In the lab, bulk SiC (cubic, F-43m) shows a smallest direct gap of 6.0 eV (300 K). When the (110) surface of 3C-SiC (F-43m) (10.8 Å film, hydrogen-capped) is calculated with PBEsol, the calculated E_g^dir is 1.791 eV.
When neutral interstitial O (O_i) in VTi2HfO8 (#10) (24-atom simulation cell) is calculated with PBEsol, the calculated largest gap near E_F is 1.062 eV and the calculated energy of the lowest unoccupied state relative to the highest occupied state is 0.000 eV.
We ran PBEsol on a neutral Ti vacancy (V_Ti) in ordered BaZr0.5Ti0.5O3 (#225) (40-atom simulation cell) (remark: doubtful: the moment doesn't fit the electron count, so bands are partly filled on this k-mesh) and found that its total spin moment per cell is 3.336 μB and its largest on-site spin moment is 0.406 μB.
We ran PET-OMat-S+D3(BJ) (machine-learned potential) on Cd4HgS5 (R3m) and found that its formation energy per atom is -0.58 eV per atom.
We ran PBE on P-site Se (Se_P) in ordered AlAs0.5P0.5 (#115) (substituted fraction x = 1/8) and found that its a is 3.984 angstrom, its c-axis length is 5.624 angstrom, its average bond length at the dopant site (4 nearest neighbors) is 2.565 angstrom and its per-atom volume change ΔV/V_0 is 0.463 %.
We ran PBE on the (100) surface of HfNb3N4 (Imm2) (6.0 Å film) and found that its surface energy per unit area is 2.39 J m-2.
In the lab, In2Si2O7 (C2/m) shows a volume of 11.89 Å³/atom (300 K, diffraction). We ran SevenNet-l3i5+D3(BJ) (machine-learned potential) on In2Si2O7 (#12) and found that its mean atomic volume is 12.2 A^3/atom.
When a neutral Al vacancy (V_Al) (site 1 of 2) in Al2GaSb3 (#156) (24-atom simulation cell) is calculated with PBEsol, the average outward displacement of the defect's nearest neighbors is -0.326 angstrom and the largest atomic shift in the host crystal is 0.403 angstrom.
We ran HSE06 on InScYN3(110) surface (#107) (t_film = 4.7 Å) and found that its calculated bandgap energy is 1.55 eV.
We ran PBEsol on NbAlO4(010) surface (#30) (t_film = 6.9 Å) and found that its electron affinity is 4.73 eV.
We ran PBE on alpha-CsCl (Pm-3m) and found that its electron effective mass m* is 0.55 mₑ.
Experimentally, CdAu (Pm-3m) has a volume of 18.30 Å³/atom (diffraction). When CdAu (#187) is calculated with PBEsol, the mean atomic volume is 18.3 A^3/atom.
We ran RPBE on ScInO3 (R-3) and found that its calculated bandgap energy is 3.48 eV.
When GeSiN2O(010) surface (#8) (t_film = 6.0 Å) is calculated with HSE06, the calculated E_g^dir is 3.183 eV.
We ran r²SCAN on ordered TlIn0.25Ga0.75Se2 (#111) and found that its electron effective mass m* is 0.38 mₑ.
When a neutral interstitial Cu atom (Cu_i) in TiMg2GeO6 (#146) (40-atom simulation cell) is calculated with r²SCAN, the largest atomic shift in the host crystal is 0.299 angstrom.